Calculations on tetragonal AsRbTe₂ (No. 127) with PET-MAD-S 1.6 (machine-learned potential) yield an elastic stiffness coefficient c44 of 7.31 GPa and a Hill-averaged Poisson ratio of 0.303.
With GFN1-xTB (tight binding), we obtain for trigonal AlAs₄Ga₃ (No. 156) an elastic stiffness coefficient c44 of 22.06 GPa, a Hill-averaged Poisson ratio of 0.276, a theoretical Vickers hardness (Hv, empirical model) of 4.340 GPa, a longitudinal sound velocity vl (polycrystalline) of 4.420 km s⁻¹, a polycrystalline transverse sound velocity of 2.459 km s⁻¹ and a Debye temperature derived from elastic moduli of 285.1 K.
Calculations on rutile-type O₂Zr with PET-OMat-S (machine-learned potential) yield an elastic stiffness coefficient c44 of 91.20 GPa and a Hill-averaged Poisson ratio of 0.308. When O2Zr (phase not stated) is measured, the Poisson's ratio is 0.31 (ceramic, sintered).
Calculations on HfN (Fm-3m) (on the lattice of TiN) with PBE yield an elastic stiffness coefficient c44 of 142.6 GPa, a Hill-averaged Poisson ratio of 0.309, a longitudinal sound velocity vl (polycrystalline) of 7.471 km s⁻¹, a polycrystalline transverse sound velocity of 3.926 km s⁻¹ and a Debye temperature derived from elastic moduli of 615.4 K. Measurements on unstrained HfN (B1, Fm-3m) find a Debye temperature of 421 K (calorimetric, computed per mole of metal atoms, not per mole of all atoms, low-temperature specific heat). Measurements on unstrained HfN (cubic, Fm-3m) find a Poisson's ratio of 0.25.
Calculations on hexagonal TeZn (No. 186) with PET-OMAD-S (machine-learned potential) yield an elastic stiffness coefficient c44 of 19.92 GPa, a Hill-averaged Poisson ratio of 0.293, a longitudinal sound velocity vl (polycrystalline) of 3.723 km s⁻¹, a polycrystalline transverse sound velocity of 2.016 km s⁻¹ and a Debye temperature derived from elastic moduli of 220.6 K. As measured, TeZn (F-43m) has a Poisson's ratio of 0.31, a longitudinal speed of sound of 3.8 km/s (298 K) and a Debye temperature of 220 K (from elastic constants, from measured elastic constants).
Calculations on tetragonal MoTaW₂ (No. 123) with SevenNet-0 (machine-learned potential) yield an elastic stiffness coefficient c44 of 50.42 GPa, a Hill-averaged Poisson ratio of 0.417, a longitudinal sound velocity vl (polycrystalline) of 4.625 km s⁻¹, a polycrystalline transverse sound velocity of 1.742 km s⁻¹ and a Debye temperature derived from elastic moduli of 231.2 K.
Calculations on Ti6GaSn (P-6m2) with SevenNet-l3i5 (machine-learned potential) yield an elastic stiffness coefficient c44 of 28.49 GPa.
With PET-OMat-S (machine-learned potential), we obtain for AlB2-type TaB2 (P6/mmm) an elastic stiffness coefficient c44 of 223.7 GPa, a Hill-averaged Poisson ratio of 0.221, a longitudinal sound velocity vl (polycrystalline) of 6.781 km s⁻¹, a polycrystalline transverse sound velocity of 4.058 km s⁻¹ and a Debye temperature derived from elastic moduli of 637.6 K. In the lab, it shows a Debye temperature of 545 K.
With SevenNet-l3i5 (machine-learned potential), we obtain for tetragonal CuIrSc₂V₂ (No. 123) an elastic stiffness coefficient c44 of 42.77 GPa, a Hill-averaged Poisson ratio of 0.380, a longitudinal sound velocity vl (polycrystalline) of 4.489 km s⁻¹, a polycrystalline transverse sound velocity of 1.975 km s⁻¹ and a Debye temperature derived from elastic moduli of 261.5 K.
Calculations on InGa3B2As6 (P3m1) with PET-OMAD-S (machine-learned potential) yield an elastic stiffness coefficient c44 of 34.38 GPa, a Hill-averaged Poisson ratio of 0.271, a theoretical Vickers hardness (Hv, empirical model) of 6.026 GPa, a longitudinal sound velocity vl (polycrystalline) of 4.847 km s⁻¹, a polycrystalline transverse sound velocity of 2.717 km s⁻¹ and a Debye temperature derived from elastic moduli of 329.7 K.
Calculations on In2Ga3AlP6 (P3m1) with SevenNet-0+D3(BJ) (machine-learned potential) yield an elastic stiffness coefficient c44 of 22.68 GPa, a Hill-averaged Poisson ratio of 0.342, a theoretical Vickers hardness (Hv, empirical model) of 4.004 GPa, a longitudinal sound velocity vl (polycrystalline) of 5.168 km s⁻¹, a polycrystalline transverse sound velocity of 2.535 km s⁻¹ and a Debye temperature derived from elastic moduli of 303.2 K.
Calculations on tetragonal C₅HfSi₄ (No. 119) with PET-MAD-S 1.6+D3(BJ) (machine-learned potential) (remark: doubtful: the cell is unstable against strain in DFT) yield an elastic stiffness coefficient c44 of 33.43 GPa, a Hill-averaged Poisson ratio of 0.336, a longitudinal sound velocity vl (polycrystalline) of 7.576 km s⁻¹, a polycrystalline transverse sound velocity of 3.764 km s⁻¹ and a Debye temperature derived from elastic moduli of 561.4 K.
With PET-OMat-S (machine-learned potential), we obtain for hexagonal Al₅Co₃Rh₂ (No. 187) an elastic stiffness coefficient c44 of 15.64 GPa, a Hill-averaged Poisson ratio of 0.360, a longitudinal sound velocity vl (polycrystalline) of 4.975 km s⁻¹, a polycrystalline transverse sound velocity of 2.328 km s⁻¹ and a Debye temperature derived from elastic moduli of 323.2 K.
Calculations on rhombohedral Cd₂GeO₆Sn (No. 146) with SevenNet-0 (machine-learned potential) yield an elastic stiffness coefficient c44 of 25.49 GPa, a Hill-averaged Poisson ratio of 0.365, a longitudinal sound velocity vl (polycrystalline) of 5.322 km s⁻¹, a polycrystalline transverse sound velocity of 2.457 km s⁻¹ and a Debye temperature derived from elastic moduli of 353.1 K.
Calculations on Mg2CdZnO4 (R-3m) with MACE-MPA-0 (machine-learned potential) yield an elastic stiffness coefficient c44 of 58.37 GPa, a Hill-averaged Poisson ratio of 0.298, a longitudinal sound velocity vl (polycrystalline) of 6.486 km s⁻¹, a polycrystalline transverse sound velocity of 3.478 km s⁻¹ and a Debye temperature derived from elastic moduli of 524.5 K.
Calculations on rhombohedral AgGaSTe (No. 160) with PET-MAD-S 1.6+D3(BJ) (machine-learned potential) yield an elastic stiffness coefficient c44 of 8.15 GPa.
Calculations on tetragonal CoMnScTa (No. 99) with PET-OMat-S (machine-learned potential) yield an elastic stiffness coefficient c44 of 56.25 GPa, a Hill-averaged Poisson ratio of 0.301, a longitudinal sound velocity vl (polycrystalline) of 5.098 km s⁻¹, a polycrystalline transverse sound velocity of 2.720 km s⁻¹ and a Debye temperature derived from elastic moduli of 368.2 K.
Calculations on wurtzite SZn with PET-MAD-S 1.6 (machine-learned potential) yield an elastic stiffness coefficient c44 of 27.85 GPa. As measured, it has a C44 of 28.6 GPa.
Calculations on tetragonal Hg₃SeTe₃Zn (No. 123) with MACE-MPA-0 (machine-learned potential) yield an elastic stiffness coefficient c44 of 13.97 GPa.
Calculations on rhombohedral Ag₃InO₂ (No. 166) with SevenNet-0 (machine-learned potential) yield an elastic stiffness coefficient c44 of 3.05 GPa.
With rigid-ion Morse (force field), we obtain for rhombohedral GeMg₂O₆Si (No. 146) an elastic stiffness coefficient c44 of 63.84 GPa, a Hill-averaged Poisson ratio of 0.302, a longitudinal sound velocity vl (polycrystalline) of 8.563 km s⁻¹, a polycrystalline transverse sound velocity of 4.559 km s⁻¹ and a Debye temperature derived from elastic moduli of 714.0 K.
With PBE+D3, we obtain for rhombohedral BiSbSe₃ (No. 160) an elastic stiffness coefficient c44 of 20.88 GPa.
Calculations on tetragonal C₃Hf₂Ti (No. 139) with PET-OMat-S (machine-learned potential) yield an elastic stiffness coefficient c44 of 151.4 GPa.
Calculations on wurtzite GaP (No. 186) with PET-OMAD-S (machine-learned potential) yield an elastic stiffness coefficient c44 of 37.10 GPa, a Hill-averaged Poisson ratio of 0.259, a theoretical Vickers hardness (Hv, empirical model) of 6.702 GPa, a longitudinal sound velocity vl (polycrystalline) of 5.726 km s⁻¹, a polycrystalline transverse sound velocity of 3.267 km s⁻¹ and a Debye temperature derived from elastic moduli of 397.5 K. Experiment gives GaP (F-43m) a Poisson's ratio of 0.31 (single crystal), a longitudinal speed of sound of 6.32 km/s (298 K), a transverse speed of sound of 3.75 km/s and a Debye temperature of 436 K (calorimetric, low-temperature limit). Experiment gives GaP (sphalerite, F-43m) a Vickers hardness of 940 kgf/mm² (50 g load, square pyramid).